Calculated properties

With HSE06, we obtain for Ge₄SSe₂Te (space group Pm) (+4.5% uniaxial strain along [001], other dimensions held) a theoretical lowest direct band-gap energy E_dir of 1.156 eV.

Calculations on In3AlGa2P6 (space group P31m) with r²SCAN+D3(BJ) yield an electron effective mass of 0.17 m_0.

With PBE, we obtain for MoHfC₂ (space group R3̄m) a density of states within about 0.2 eV of the Fermi energy of 0.314 states/eV per atom and a ⟨v_F⟩ of 5.175 10⁵ m/s.

With PET-OMAD-S (machine-learned potential), we obtain for HgNaP (space group P6₃mc) (remark: without LO-TO splitting) a top zone-centre optical mode of 237 1/cm.

With r²SCAN, we obtain for matlockite PbFCl a cell volume per atom of 20 Å³ per atom. Experimentally, it has a volume of 20.31 Å³/atom (diffraction).

With r²SCAN, we obtain for calcite-type NiCO₃ (+1% uniaxial strain along [11-20]) a magnetic moment of 0.0 μ_B/atom.

Calculations on ZnSiN₂ (space group R3̄m) with PBE+D3 yield a cell volume per atom of 9 Å³ per atom.

With PBE, we obtain for Al₂ScLaO₆ (space group P4/mmm) (remark: doubtful) a hole effective mass (harmonic mean over directions) of 0.848 m_0.

Calculations on perovskite MgGeO3 (space group Pnma) (+1% biaxial strain in the (001) plane, other dimensions held) with HSE06@PBE yield a theoretical E_g of 4.4 eV. As measured, unstrained MgGeO3 (Pbca) has an optical gap of 5.68 eV (polycrystal, 295 K, diffuse reflectance).

Calculations on InS (space group R3m) with HSE06@PBE yield a theoretical lowest direct band-gap energy E_dir of 1.310 eV. As measured, InS (β, orthorhombic) has a smallest direct gap of 2.58 eV.

Calculations on TaVSi4 (space group P2) with PBEsol yield a density of states within about 0.4 eV of the Fermi energy of 0.379 states/eV per atom.

With rVV10, we obtain for ScBN₂ (space group Cm) a formation enthalpy of -1.1 eV/atom.